We ran r²SCAN0 on Rb₂CdSbH (space group #11) and found that its calculated maximum gap around the Fermi energy is 2.790 eV and its calculated energy of the lowest unoccupied state relative to the highest occupied state is 2.790 eV. Experimentally, undoped CuGeO3 (Pmma) has an optical gap of 3.5 eV (roughly, at an unstated temperature, from the absorption edge). We ran HISS on a vanadium substitutional on Ge in orthorhombic CuGeO₃ (sublattice concentration 1/8) (remark: not the ground state; doubtful) and found that its calculated maximum gap around the Fermi energy is 3.542 eV.